Simulation summary

Cr2MnB4 (Immm)
functional: DFT-PBEsol
formation energy: -0.4 eV per atom

orthorhombic WCu2O4 (Fmm2)
functional: DFT-HSE06
formation energy: -1.4 eV per atom

trigonal Mo2W9Ta7 (P-3m1)
functional: DFT-r2SCAN
formation energy: -0.1 eV per atom

Bi4NiCoO8 (P4cc)
functional: r²SCAN+U
formation energy: -1.3 eV per atom

orthorhombic AgCuPt4Ca4 (Pmmm)
functional: DFT-r2SCAN
formation energy: -0.8 eV per atom

monoclinic WCa2SrO6 (Pc)
functional: PBE0
formation energy: -2.9 eV per atom

orthorhombic PtMnSi (Pnma)
functional: DFT-PBE
formation energy: -0.5 eV per atom

Ti4TcB2As (I4/mcm)
functional: DFT-r2SCAN
formation energy: -0.9 eV per atom

LiH6AsO6 (P21)
functional: r²SCAN+rVV10
formation energy: -1.3 eV per atom

cubic Pb4PdMg8 (Pm-3m)
functional: DFT-r2SCAN
formation energy: -0.2 eV per atom

triclinic SnCu2Br2Cl4 (P1)
functional: DFT-HSE06
formation energy: -0.8 eV per atom

CaAuSn (F-43m)
functional: DFT-r2SCAN
formation energy: -0.7 eV per atom

tetragonal NiLi3O4 (P4_12_12)
functional: r²SCAN+U
formation energy: -1.5 eV per atom

orthorhombic AuBiBaTe3 (Cmcm)
functional: r²SCAN+rVV10
formation energy: -0.8 eV per atom

monoclinic NaKRb2S4 (C2)
functional: r²SCAN+rVV10
formation energy: -1.0 eV per atom

CaO2 (Immm)
functional: DFT-r2SCAN
formation energy: -2.1 eV per atom
measured: CaO2 (I4/mmm): formation enthalpy = -157.5 kcal/mol

triclinic CrCs2P2 (P-1)
functional: r²SCAN+rVV10
formation energy: -0.5 eV per atom

triclinic I2O5 (P-1)
functional: r²SCAN+D3
formation energy: -0.2 eV per atom
measured: I2O5 (P21/c): formation enthalpy = -158.1 kJ/mol

monoclinic SrBa2Si3O9 (C2/c)
functional: DFT-r2SCAN
formation energy: -3.2 eV per atom

half-Heusler SnPtZr
functional: DFT-r2SCAN
formation energy: -1.2 eV per atom

Na2Cu2SeS (P-6m2)
functional: DFT-r2SCAN
formation energy: -0.8 eV per atom

cubic TaInPb2O6 (Fm-3m)
functional: r²SCAN+rVV10
formation energy: -2.1 eV per atom

rhombohedral AgTl2I3 (R-3)
functional: DFT-PBE
formation energy: -0.5 eV per atom

NaBiMgIrO6 (R3)
functional: DFT-r2SCAN
formation energy: -1.5 eV per atom